Calculated properties

Q: What does DFT-r2SCAN give for Ca3Ga3N5 (space group P-1, No. 2)?
A: The calculated band gap Eg is 2.25 eV.

Q: What does DFT-r2SCAN give for titanyl sulfate (TiO(SO4)) (space group C2/c, No. 15)?
A: The calculated band gap Eg is 3.08 eV.

Q: What does DFT-r2SCAN give for Ti5GaSb2 (space group I4/mcm)?
A: The calculated band gap Eg is 0.00 eV.

Q: What does GW (G0W0 from r²SCAN) give for Sr4Ti3Nb2O15 (space group R-3m)?
A: The calculated band gap Eg is 3.40 eV.

Q: What does r²SCAN+rVV10 give for CdSiP2 (space group I-42d)?
A: The calculated band gap Eg is 1.53 eV.
When it is measured, the band gap is 2.34 eV (chalcopyrite, single crystal, 300 K, optical absorption edge).

Q: What does DFT-HSE06 give for barium tritelluride (BaTe3) (space group P-421m, No. 113)?
A: The calculated band gap Eg is 1.52 eV.

Q: What does r²SCAN+rVV10 give for CsCu2P (space group I41/amd, No. 141)?
A: The calculated band gap Eg is 1.14 eV.

Q: What does DFT-HSE06 give for BiIn3Te2 (space group I4/mmm, No. 139)?
A: The calculated band gap Eg is 0.00 eV.

Task: estimate the DFT-r2SCAN result for Nb4FeP (space group I422).
Answer: calculated band gap Eg 0.00 eV

Task: estimate the DFT-HSE06 result for KTm2Cu3Se5 (space group Cmcm, No. 63) (remark: 4f levels left out).
Answer: calculated band gap Eg 1.90 eV

Q: What does DFT-HSE06 give for Ag2HgSiSe4 (space group I-4, No. 82)?
A: The calculated band gap Eg is 1.30 eV.

Task: estimate the DFT-HSE06 result for LiMgAlH6 (space group P63, No. 173).
Answer: calculated band gap Eg 4.27 eV

Q: What does DFT-r2SCAN give for Sc6Co2Ge (space group Immm, No. 71)?
A: The calculated band gap Eg is 0.00 eV.

Task: estimate the DFT-HSE06 result for Rb2K2OI2 (space group I4/mmm, No. 139).
Answer: calculated band gap Eg 2.44 eV

Q: What does G0W0 with spin-orbit coupling give for MgGa2SiN4 (space group I-42m, No. 121)?
A: The calculated band gap Eg is 4.63 eV.

Task: estimate the DFT-HSE06 result for BaSn3S4 (space group R-3m, No. 166).
Answer: calculated band gap Eg 0.56 eV